Simulation summary

Mg2Sb3AsO12 [Cmm2]
functional: DFT (PBEsol)
bulk modulus: 177 GPa

K₂PO₃F [Pnma]
functional: DFT (PBEsol)
volume: 16 Å³ per atom
expt.: volume = 16.29 Å³/atom (diffraction)

Heusler MnNi₂Sn [Fm3̄m], -1% [110] uniaxial strain
functional: DFT (PBEsol)
calculated band gap: 0.0 eV

ordered Ta₀.₇₅Nb₀.₂₅Co₂ [P3m1]
functional: PET-OMat-S (machine-learned potential)
lowest optical phonon at the zone centre (negative if imaginary): 43.92 cm⁻¹

Cu₃Ni₃In₂Sb₂ [Pmm2]
functional: PET-OMat-S (machine-learned potential)
energy of formation: 0.0 eV per atom

ordered Sn₀.₅Si₀.₅O₂ [P2], +3% [100] uniaxial strain
functional: DFT (PBEsol)
remark: doubtful
hole mass (harmonic mean over directions): 5.431 m_e

alpha-CaF₂, +3% [001] uniaxial strain
functional: r²SCAN+D3(BJ)
calculated band gap: 7.9 eV
expt.: unstrained CaF2 (Fm-3m): band gap = 11.8 eV (indirect)

Fe₅Ni₂ [C2/m], -1.2% (001) biaxial strain
functional: DFT (PBE)
remark: doubtful
energy relative to the unstrained cell: 4.110 meV/atom

Na₂SbNbO₆ [R3̄]
functional: SevenNet-l3i5+D3(BJ) (machine-learned potential)
bulk modulus: 145 GPa

LiI [P6₃mc], biaxially strained by -2.25% in the (0001) plane, cell otherwise fixed
functional: PBE+D3
mean electronic relative permittivity: 3.335
long-wavelength refractive index (mean over directions): 1.826
birefringence (extraordinary less ordinary index): 0.005
expt.: unstrained LiI (NaCl type, Fm-3m): refractive index = 1.96 (single crystal, at 470 nm); unstrained LiI (phase not stated): electronic permittivity = 3.8 (square of refractive index)

ordered Zr₀.₅Ti₀.₅O₂ [I4̄m2], +1% [110] uniaxial strain, lateral dimensions fixed
functional: DFT (PBEsol)
remark: without LO-TO splitting
top optical phonon: 646 cm⁻¹
expt.: unstrained Zr0.5Ti0.5O2 (alloy, Pbcn): highest zone-centre phonon = 799 cm⁻¹ (Raman spectroscopy)

HfSiC₂ [Pmm2]
functional: DFT (LDA)
volume: 12 Å³ per atom

LiCoF₄ [P2₁/c]
functional: AM05
remark: not the ground state
largest spin moment on one atom: 3.063 μB
expt.: ordered moment = 3.62 μB (for Co, 2 K, neutron powder diffraction)

In3GaN3As [Pm], -2.4% uniaxial strain along [100]
functional: GFN1-xTB (tight binding)
volume: 18 Å³ per atom

ordered BiSbSe₀.₅Te₂.₅, nanosheet
functional: DFT (PBE)
remark: doubtful
ionization potential: 5.1 eV

ordered ZrAs₁.₂₅P₀.₇₅ [Pm], +2.25% [010]/[100] shear strain
functional: DFT (LDA)
density of states within about 0.4 eV of the Fermi level: 0.190 states/eV per atom
energy relative to the unstrained cell: 3.379 meV/atom
shear stress: 2.716 GPa

rock-salt YBi [Fm3̄m]
functional: DFT (PBEsol)
elastic constant C44: 20.93 GPa
Poisson's ratio (Hill average): 0.262
longitudinal speed of sound in a polycrystal: 3.582 km/s
transverse speed of sound in a polycrystal: 2.034 km/s
elastic Debye temperature: 215.8 K

SnPtS3Se, sheet
functional: PBE0@PBE
calculated band gap: 2.7 eV

Cd5Hg3Te8 [Pm], +3% biaxial strain in the (010) plane
functional: Stillinger-Weber (force field)
volume: 35 Å³ per atom

InGa₂PAs₂ [P3m1], +2% [112̄0] uniaxial strain
functional: DFT (LDA)
volume: 24 Å³ per atom

Bi₂FeAlO₆ [R3̄], +1% (0001) biaxial strain
functional: DFT (PBEsol)
remark: doubtful
mean electron mass: 3.53 electron masses

ZrRuN₂ [P3̄m1]
functional: DFT (PBE)
volume: 11 Å³ per atom

GaAlO₃ [R3]
functional: DFT (PBE)
volume: 9 Å³ per atom

ordered NbW₀.₅Mo₀.₅ [P2/m], -2.4% (100) biaxial strain
functional: DFT (PBE)
density of states within about 0.2 eV of the Fermi level: 0.576 states/eV per atom
mean Fermi velocity: 6.799 10⁵ m/s